compound  space group  case  measured  method  remark  result
CrFePt6  P4/mmm  -  -  PET-OMat-S (machine-learned potential)  -  C44 109.3 GPa; ν (Hill average) 0.297; speed of sound (longitudinal, polycrystalline) 4.005 km s⁻¹; polycrystalline shear wave velocity 2.153 km s⁻¹; Debye characteristic temperature from elastic data 290.9 K
Ti6O  P-31c  +2% biaxial (0001) strain at constant perpendicular cell length  -  DFT (r2SCAN)  -  electronic density of states near the Fermi level (within about 0.4 eV) 0.789 states/eV per atom; strain energy per atom 11.92 meV atom⁻¹; average in-plane stress (tensile positive) 6.209 GPa
Mg3MnO4  Pmmm  -  -  DFT (r2SCAN)  -  net spin moment 0.00 μ_B/atom
MnPd5Si  P4/mmm  under biaxial strain of +1.2% in the (001) plane  -  PBEsol+DMFT  -  largest lasting magnetic moment of any d shell in the paramagnetic regime 4.138 Bohr magnetons; highest instantaneous on-site magnetic moment of the d electrons 4.216 Bohr magnetons
Pb2MnWO6  C2/m  -  -  hybrid DFT (HSE06)  -  computed bandgap energy 2.12 eV
ScTa5  P-62m  at 1 GPa  -  optB88-vdW  -  electronic density of states near the Fermi level (within about 0.2 eV) 1.313 states/eV per atom; H − H(Cm) 61.82 meV atom⁻¹
LiFeHfZrO6  R3  -  -  PBEsol+DMFT  -  largest lasting magnetic moment of any d shell in the paramagnetic regime 4.716 Bohr magnetons; highest instantaneous on-site magnetic moment of the d electrons 4.743 Bohr magnetons
K3MnCl5  I4/mcm  -  -  r2SCAN+rVV10  -  volume 27.1 Å³ per atom
Na3CrI6  P-31c  -  -  DFT (PBEsol)  -  lowest q = 0 optical phonon frequency ν_opt (minus sign if imaginary) 12.74 cm^-1
MgHfNi4  F-43m  under biaxial strain of -3.6% in the (001) plane  -  DFT (r2SCAN)  -  electronic density of states near the Fermi level (within about 0.2 eV) 0.612 states/eV per atom; strain energy per atom 28.13 meV atom⁻¹; average in-plane stress (tensile positive) -10.13 GPa
ZrTiSSe3  Pm  +1.5% uniaxial strain along [001]  -  r2SCAN+rVV10  -  strain energy per atom 1.754 meV atom⁻¹; longitudinal stress in uniaxial tension (+) or compression (−) 1.733 GPa
Hg2ZnSeTe2  P3m1  pressurized to 2 GPa  -  DFT (PBEsol)  doubtful  589 nm extinction coefficient 1.409
AgP2BiSe6  -  sheet  -  AM05  -  average electron effective mass 0.20 m0
Fe5Ir4  I4/mmm  shear strain of +2.4% between the [110] and [001] directions  -  DFT (PBEsol)  not the ground state  mean nearest-neighbor separation 2.525 Å; min. Fe–1NN distance 2.495 Å; maximum first-shell Fe–neighbour separation r_max 2.637 Å
La2Pd4Pt2In  C2/m  -  -  PET-OMat-S (machine-learned potential)  -  modulus of rigidity (Hill average) 34.78 GPa; E_VRH 94.40 GPa; ν (Hill average) 0.357; speed of sound (longitudinal, polycrystalline) 3.787 km s⁻¹; polycrystalline shear wave velocity 1.784 km s⁻¹; Debye characteristic temperature from elastic data 218.8 K
Ba2TiSnO6  P4/mmm  under uniaxial strain of -0.75% in the [001] direction  -  DFT (r2SCAN)  -  length of lattice vector a 4.082 Å; lattice parameter c 8.053 Å; volumetric mass density 6.648 g/cm3; mean nearest-neighbor separation 2.169 Å; min. Sn–1NN distance 2.041 Å; maximum first-shell Sn–neighbour separation r_max 2.084 Å
Hg2CdTe3  I4/mmm  on the lattice of Hg2ZnTe3  -  DFT (PBEsol)  -  computed bandgap energy 0.00 eV
SrLuF5  Immm  constrained to the SrScF5 lattice  -  DFT (PBEsol)  -  computed bandgap energy 5.37 eV
Cs  Im-3m  -  bulk modulus 2.1 GPa (corrected to 0 K and for zero-point phonon effects)  MACE-MPA-0 (machine-learned potential)  -  compression modulus 31 GPa
Mn5Cu  Cmmm  -  -  DFT (r2SCAN)  -  volumetric mass density 6.665 g/cm3; mean nearest-neighbor separation 2.654 Å; length of lattice vector a 3.921 Å; b lattice parameter 11.03 Å; lattice parameter c 3.896 Å; mean distance d_avg of the 12 nearest atoms from the Cu site 2.697 Å
AgCd2InSe4  I-42m  -  -  DFT (r2SCAN)  -  volume 28.4 Å³ per atom
RaBi2O6  P-31m  -  -  PET-MAD-S 1.6 (machine-learned potential)  without LO-TO splitting  top zone-centre optical mode 554 cm^-1
LiInC  P63/mmc  -  -  LDA (VWN)  -  directionally averaged hole effective mass (harmonic mean) 0.110 m0
MgS  P3m1  -  -  hybrid DFT (HSE06)  -  computed bandgap energy 4.53 eV
ordered Cd0.2Zn0.8S0.4Se0.6  Imm2  -  -  DFT (PBEsol)  -  polycrystalline shear wave velocity 2.301 km s⁻¹; Debye characteristic temperature from elastic data 273.4 K
In2SnSe3  P2_1/m  -  -  r2SCAN+rVV10  -  mean distance d_avg of the 6 nearest atoms from the Sn site 3.014 Å
MnFeCo3Ni2Pd  C2/c  -  -  PET-OMat-S (machine-learned potential)  -  modulus of rigidity (Hill average) 76.85 GPa; E_VRH 200.3 GPa; highest zone-center phonon frequency of the computed cell 300.5 cm^-1; total-energy difference E − E(ordered P-1) -2.720 meV atom⁻¹; ν (Hill average) 0.303; speed of sound (longitudinal, polycrystalline) 5.499 km s⁻¹
LiH3NI  P2_1  -  -  MACE-MPA-0+D3(BJ) (machine-learned potential)  -  volume 15.9 Å³ per atom
La5Ag4Sn  P4/mmm  -  -  OFR2  -  electronic density of states near the Fermi level (within about 0.2 eV) 1.040 states/eV per atom
Ta4RhNi  I422  -  -  DFT (PBEsol)  -  volumetric mass density 15.35 g/cm3; mean nearest-neighbor separation 2.594 Å; length of lattice vector a 6.215 Å; lattice parameter c 4.959 Å; mean distance d_avg of the 10 nearest atoms from the Ni site 2.617 Å
cubic antiperovskite Ca3GeO  -  pressurized to 1 GPa  -  LAK  -  median photon energy of the optical transitions 2.399 eV
Li2Si3O7  Pbcm  +0.8% uniaxial strain along [100]  -  hybrid DFT (HSE06)  -  average electron effective mass 0.55 m0